DFT results

Calculations on BaPt in Fm-3m with hybrid DFT (HSE06) yield a static k value of 27.7.
With r2SCAN, for the best-conducting or the mean polarisation, we obtain for HgTaS$_2$ in P6$_3$/mmc, #194 (wavelength: 633, thickness: 10) a lowest plasmon energy ħω_p (highest-conductivity or averaged polarization) of 1.17 eV.
Calculations on a (010)-oriented CaMg$_2$Rh surface in Pnma, #62 with DFT (r2SCAN) yield a work function φ of 3.26 eV.
With DFT (r2SCAN), we obtain for CoNiBe$_2$ in Pmc2$_1$, #26 a net magnetic moment μ of 0.00 μB per atom.
Calculations on SrCa2H6 in P-3m1 with HSE06+D3 yield a calculated direct band gap of 3.91 eV, a calculated band gap with SOC of 1.18 eV, a density ρ of 2.34 g/cm^3 and a formation energy with respect to competing phases of 55 meV atom⁻¹.
With r2SCAN+rVV10, we obtain for the (0001) surface of BiRh3S6 in P-31c an E$_{vac}$ − E$_{VBM}$ of 4.29 eV.
Calculations on Na$_7$CN$_2$ in R$\bar{3}$m, #166 with r2SCAN, from the Fermi surface yield a direction-averaged plasma frequency of 4.09 eV.
With AMSET without the carriers' screening of phonons (r2SCAN's bands fitted to HSE06's, with spin-orbit coupling), we obtain for NaAg$_3$NiPdO$_6$ in R3c, #161 (temperature: 600, bands: hse06, carriers: electrons, doping: 19) a μ$_n$ at 600 K from AMSET of 30 cm²/Vs, an electron drift mobility along the second-best axis at T = 600 K from AMSET of 43 cm²/Vs, a relative contribution of polar optical phonons to electron scattering in the pure crystal at 600 K of 80 %, a polar optical phonon scattering rate of electrons in the pure crystal at 600 K of 42.0 per ps, an AMSET-calculated mobility at 600 K for an electron concentration of 10¹⁹ cm⁻³ of 23 cm²/Vs and an AMSET n-type conductivity at 600 K for n = 10¹⁹ cm⁻³ of 37 S/cm.
With DFT-PBEsol, we obtain for a (001)-oriented MgAl$_3$GeN$_5$ surface in P2$_1$, #4 a surface energy per unit area of 1.91 J m-2.
Measurements on GeO2 (P42/mnm) find a thermal conductivity of 52.9 W/(m K) (film, 1100 nm, along c, 300 K, time-domain thermoreflectance). Calculations on rutile GeO$_2$ (temperature: 300, grain: 20) with DFT (r2SCAN) yield a r2SCAN Boltzmann-transport lattice thermal conductivity κ$_l$ along the best-conducting direction at room temperature of 62.22 W m⁻¹ K⁻¹, a κ$_L$ (avg., isotopically pure, 300 K, r2SCAN-BTE) of 49.34 W m⁻¹ K⁻¹, a 4ph scattering rate Γ$_{4ph}$ normalised by the total rate for heat-carrying modes at room temperature (BTE with r2SCAN force constants) of 2.5 %, a phonon MFP at 50% of cumulative κ$_L$ at room temperature from the Boltzmann transport equation with r2SCAN of 61.9 nm, an a-axis lattice thermal conductivity at room temperature (r2SCAN, phonon BTE) of 39.02 W m⁻¹ K⁻¹ and a r2SCAN lattice thermal conductivity κ$_L$ in the b direction at room temperature from the phonon Boltzmann equation of 39.02 W m⁻¹ K⁻¹.
With r2SCAN+rVV10, we obtain for Rb2ZrF5 in P4/mmm an enthalpy of formation of -3.32 eV atom⁻¹.
Calculations on Na$_2$Ca$_2$N in P$\bar{3}$m1, #164 with DFT-PBEsol yield an electron-phonon resistivity at room temperature along the direction of highest conductivity of 5.17 μΩ-cm, a resistivity anisotropy ρ$_{max}$/ρ$_{min}$ of 189.88, a resistivity due to phonon scattering at 77 K, calculated with Ziman's formula of 1.28 μΩ-cm, a phonon-limited temperature coefficient of resistivity α (300 K) of 0.367 % per K, an electron momentum relaxation time at room temperature (Drude model) of 41.0 fs and a DFT-PBEsol intraband plasma frequency of 3.93 eV.